DFT results

1. fluorite uranous oxide: rev-vdW-DF2 net magnetic moment 0.67 μB/atom
2. rock-salt barium monosulfide in Fm-3m: HSE06+D3 volume 31.4 Å³/atom; vs measured: volume = 32.58 Å³/atom (diffraction)
3. α-anhydrous sodium tetraborate: PBE lattice constant a 6.623 Å, lattice constant b 8.780 Å, lattice constant c 10.658 Å, cell angle α 93.31 degrees, cell angle β 94.33 degrees, cell angle γ 90.91 degrees
4. kagome Sn2Fe3: r²SCAN0 lattice constant a 5.405 Å, lattice constant c 20.660 Å; vs measured: a = 5.34, c = 19.8 Å